First-principles data

| Crystal | Symmetry | expt. | Method | Result |
|---|---|---|---|---|
| FeB-type zirconium monosilicide | - | a = 6.968, b = 3.778, c = 5.291 Å (diffraction, on the paper's own axes) | vdW-DF-cx | a 6.972 Å; lattice parameter b 3.779 Å; lattice parameter c 5.294 Å |
| SrCd2Sb2 | P-3m1, trigonal | a = 4.709, c = 7.822 Å (diffraction) | AM05 | a 4.718 Å; lattice parameter c 7.749 Å |
| CaC2-type lutetium dicarbide | I4/mmm, tetragonal | a = 3.563, c = 5.964 Å (CaC2 type, 297 K, neutron diffraction) | vdW-DF3-opt2 | a 3.539 Å; lattice parameter c 6.023 Å |
| K2CuNbS4 | Fddd, orthorhombic | a = 5.585, b = 13.132, c = 23.126 Å (diffraction, on the paper's own axes) | revPBE+D3 | a 5.510 Å; lattice parameter b 12.766 Å; lattice parameter c 22.584 Å |
| Pd2HfIn | Fm-3m, cubic | a = 6.53 Å (L2_1 Heusler, polycrystal, powder XRD) | r2SCAN | a 6.546 Å |
| LiSAF (LiSAF) | - | a = 5.084, c = 10.21 Å (LiCaAlF6 type) | revPBE | a 5.243 Å; lattice parameter c 10.453 Å |
| NdN | Fm-3m | a = 5.15 Å (NaCl type) | AM05 | a 5.109 Å |
| beryllium aluminate | Pnma, orthorhombic | a = 9.402, b = 5.475, c = 4.426 Å (diffraction, on the paper's own axes) | PBE0 | a 9.390 Å; lattice parameter b 5.466 Å; lattice parameter c 4.416 Å |
| LaCuOTe | P4/nmm | a = 4.181, c = 9.344 Å | vdW-DF2 | a 4.296 Å; lattice parameter c 9.845 Å |
| T′-Nd2CuO4 | I4/mmm | a = 3.939 Å (Nd2CuO4 type) | vdW-DF3-opt2 | a 3.949 Å; lattice parameter c 12.217 Å |
| K2B4O7 | P-1 | - | optB88-vdW | a 6.502 Å; lattice parameter b 9.554 Å; lattice parameter c 10.417 Å; unit-cell parameter α 89.44 degrees; lattice parameter β 77.21 degrees; interaxial angle gamma 78.75 degrees |
| baddeleyite-type hafnium oxide | - | a = 5.116, b = 5.172, c = 5.295 Å (on the paper's own axes) | HSE06 | a 5.127 Å; lattice parameter b 5.174 Å; lattice parameter c 5.301 Å; lattice parameter β 99.57 degrees |